- Zr3Te2 in I4/mmm: vdW-DF3-opt2 volumetric mass density 7.04 g/cc, energy relative to competing phases 56 meV atom⁻¹, density of states at the Fermi energy 0.57 per eV per atom
- monoclinic Ho2 Mg1 O6 Ti1 in P2₁/c, monoclinic, (101̄) face: DFT (r2SCAN) E_surf 1.6 J m-2
- rhombohedral Cu3 La1 S3 in R3̄, rhombohedral: hybrid DFT (HSE06) HSE06 birefringence at 193 nm 0.054, refractive index n at 193 nm from the HSE06 band structure 2.13
- tetragonal As1 S1 Sc1 in P4/nmm, tetragonal: hybrid DFT (HSE06) computed electronic band gap 0.0 eV
- tetragonal S1 Zr3 in P4₂/n, tetragonal: DFT (r2SCAN) volumetric mass density 6.57 g/cc, energy relative to competing phases 37 meV atom⁻¹, E_coh 5.90 eV/atom, density of states at the Fermi energy 0.64 per eV per atom
- hexagonal Ge2 In1 Ni3 in P6/mmm, hexagonal: DFT (r2SCAN) ratio of the two largest principal plasma energies (smaller/larger) 0.50, planar-surface α_s 41 %, luminous transmittance in daylight (10 nm film) 35 %, plasmonic FOM (−Re ε/Im ε) at 633 nm 0.42, reflectance R at λ = 633 nm 62 %, 633 nm reflectivity contrast between light polarizations 20 points
- tetragonal Ca1 Ge1 N2 in I4̄2d, tetragonal: r²SCAN+rVV10 incompressibility 129 GPa
- orthorhombic Cs1 O6 Sb1 Te1 in Imma, orthorhombic, temperature: 300, mass of: Cs, mass: 2.0: Boltzmann equation in r²SCAN, with Cs's mass set to 2 relative coherence contribution to the lattice thermal conductivity at 300 K (BTE, r2SCAN, one element's mass changed) 3.83 %, four-phonon scattering fraction for heat-carrying modes at 300 K from the Boltzmann transport equation with r2SCAN and an altered atomic mass for one element 8.5 %, phonon mean free path at 50% cumulative lattice thermal conductivity at 300 K (BTE, r2SCAN, one element's mass changed) 101.6 nm, a-axis lattice thermal conductivity κ_lat at 300 K with mass substitution on one element (r2SCAN, phonon BTE) 9.59 W/m-K, b-axis lattice thermal conductivity at 300 K (BTE, r2SCAN) with the atomic mass of one element changed 10.31 W/m-K, κ_L along c at 300 K (r2SCAN BTE, mass of one atomic species changed) 9.42 W/m-K
- α-GaGeTe: DFT (r2SCAN) magnetic moment 0.0 μB per atom
- Mg3Se4O10Cl2 in C2/m: r²SCAN+U average volume per atom 15 Å3/atom
- orthorhombic Cu1 Na1 S3 Zr1 in Cmcm, orthorhombic: DFT (r2SCAN) average volume per atom 20 Å3/atom
- Ag2HgSiSe2S2 in Pmn21, (110) surface: DFT (r2SCAN) E_surf 0.2 J m-2
- tetragonal Cd1 Ir1 Sc2 in P4/mmm, tetragonal: DFT (r2SCAN) computed electronic band gap 0.0 eV
- monoclinic As1 Mn1 O4 in P2₁/c, monoclinic: r²SCAN+U energy gain ΔE of the spin-spiral (SS) state vs. the lowest collinear state 0.0 meV per magnetic atom, turn angle per unit length of the magnetic spiral 0 ° per nm, angle away from parallel or antiparallel alignment for the spiral's nearest rotating spins 0.00 °, portion of the energy cost of twisting the magnetic order offset by frustrated couplings 10 %
- tetragonal Al8 Mn4 Zr1 in I4/mmm, tetragonal: DFT (r2SCAN) shear modulus 82 GPa, Young's modulus (Y) 197 GPa
- monoclinic O5 Pd1 Se2 in C2/c, monoclinic: DFT (r2SCAN) computed Kane parameter E_p for the transition across the lowest direct bandgap 0.00 eV
- rock-salt MgS in Fm-3m: r²SCAN+rVV10, Reuss's bound at 300 K r2SCAN-calculated K_Reuss at 300 K 77.1 GPa; vs experiment: bulk modulus 78.9 GPa (powder, high-pressure equation of state)
- RbSeO2F in Pnma: r²SCAN+rVV10 shear modulus 11 GPa, Young's modulus (Y) 29 GPa
- triclinic Ge1 K2 Se3 in P1̄, triclinic: hybrid DFT (HSE06) computed minimum direct energy gap 2.80 eV, computed E_gap with SO coupling 2.67 eV
- β-Na₂S₂: the Bethe-Salpeter equation for an X-ray absorption spectrum (on r²SCAN's bands) S K-edge XANES first-peak cross section (BSE) 0.37 Mb
- orthorhombic In1 La2 Te1 in Cmcm, orthorhombic: DFT (r2SCAN) (remark: without scattering by electrons; metallic, and in good metals electrons carry most of the heat; the lattice part leaves out scattering by electrons, so may be too high) κ_L along a at 300 K (BTE, r2SCAN) 8.22 W/m-K, lattice contribution to the thermal conductivity along b at 300 K (Boltzmann transport, r2SCAN meta-GGA) 2.86 W/m-K, lattice thermal conductivity along [001] at 300 K obtained by solving the BTE with r2SCAN force constants 8.37 W/m-K, isotope-pure κ_ph at T = 300 K, averaged over directions (BTE, r2SCAN) 6.54 W/m-K, largest principal value of the r2SCAN BTE lattice thermal conductivity tensor at 300 K 8.37 W/m-K
- LiZn2F5 in C2/c, temperature: 300: DFT (r2SCAN) largest principal value of the r2SCAN BTE lattice thermal conductivity tensor at 300 K 1.94 W/m-K, isotope-pure κ_ph at T = 300 K, averaged over directions (BTE, r2SCAN) 1.66 W/m-K, four-phonon (4ph) share of scattering among the phonons responsible for heat transport at 300 K from the Peierls–Boltzmann equation in r2SCAN 17.6 %, mean free path above which phonons carry half of the heat at 300 K (Boltzmann transport, r²SCAN) 7.6 nm, κ_L along a at 300 K (BTE, r2SCAN) 1.66 W/m-K, lattice contribution to the thermal conductivity along b at 300 K (Boltzmann transport, r2SCAN meta-GGA) 1.51 W/m-K
- monoclinic Li2 Se3 Sn1 in Cc, monoclinic: Boltzmann equation in the hybrid HSE06 relative weight of the Wigner coherence term in κ_lat at 300 K (BTE with the HSE06 hybrid functional) 2.96 %, ratio of κ_L along the most conductive direction to that along the least conductive at 300 K (Boltzmann transport, HSE06) 1.60, lowest principal lattice thermal conductivity (LTC) at 300 K from an HSE06 phonon BTE calculation 2.54 W/m-K, mean relative phonon linewidth at 300 K (BTE, HSE06) 1.87 %, orientation-averaged phonon thermal conductivity at 300 K calculated with the HSE06 hybrid functional 3.1 W/m-K
- tetragonal Eu1 F1 Mn1 Sb1 in P4/nmm, tetragonal: Boltzmann equation in r²SCAN off-diagonal share of κ_lat at 300 K with the r2SCAN meta-GGA 2.24 %, mean fractional phonon linewidth ⟨Γ/ω⟩ at T = 300 K from r²SCAN 1.5 %
- hexagonal B4 Ta1 Y1 in P6/mmm, hexagonal: r²SCAN, for the best-conducting or the mean polarisation (remark: above a zero of ε1 at 1.12 eV that is too damped to count) lowest plasmon energy for the electric field along the most conductive direction or averaged over directions 20.57 eV
- monoclinic In5 P3 Te3 in Cm, monoclinic: r²SCANh computed minimum direct energy gap 1.12 eV, computed E_gap with SO coupling 1.03 eV, volumetric mass density 5.27 g/cc, energy relative to competing phases 33 meV atom⁻¹
- monoclinic As1 S3 Sc6 in C2/m, monoclinic, (131) face: DFT (r2SCAN) work function 3.2 eV
- pyrochlore Lu₂Ge₂O₇ in Fd3̄m, cubic: r²SCAN+U shear modulus 131 GPa, Young's modulus (Y) 329 GPa
- rhombohedral Pt2 Sr3 in R3̄, rhombohedral: r²SCAN+rVV10 magnetic moment 0.0 μB per atom
- monoclinic Ge1 Te6 Ti1 in C2/m, monoclinic: r²SCAN+rVV10 average volume per atom 30 Å3/atom
- K2Mn3(HPO3)4 in R-3m: r²SCAN+U average volume per atom 12 Å3/atom; vs experiment: volume 12.15 Å³/atom (293 K, diffraction)
- monoclinic Cu1 Pr2 Si2 in C2/m, monoclinic: DFT (r2SCAN) formation energy per atom -0.7 eV/atom